Computed values

r2SCAN run on Ti3Ir4Al in I4/mmm finished: incompressibility = 247 GPa
r2SCAN run on Ti2BiO in I4/mmm finished: incompressibility = 55 GPa
r²SCAN+rVV10 run on Mg3GeS4 in Pm-3m finished: incompressibility = 79 GPa
r²SCAN+U run on AlFePbCaO5 in P212121, no. 19 finished: incompressibility = 115 GPa
r2SCAN run on GaNb2Ge2Si in Pmma, no. 51 finished: incompressibility = 147 GPa
r2SCAN run on zinc sulphide in R3m, no. 160 finished: incompressibility = 78 GPa; vs experimental value: ZnS (zincblende, F-43m): bulk modulus = 76.9 GPa (experimental value quoted from literature)
r2SCAN run on FeMgO2 in I41/amd, no. 141 finished: incompressibility = 174 GPa
r2SCAN run on Sn3Au7Y3 in P63/m, no. 176 finished: incompressibility = 95 GPa
r2SCAN run on BePt in P4/mmm, no. 123 finished: incompressibility = 227 GPa
r2SCAN run on Pt3Sc in R-3m, no. 166 finished: incompressibility = 215 GPa
r2SCAN run on Pt5Mg3B in P-62m, no. 189 finished: incompressibility = 161 GPa
r2SCAN run on β-tantalum oxynitride finished: incompressibility = 292 GPa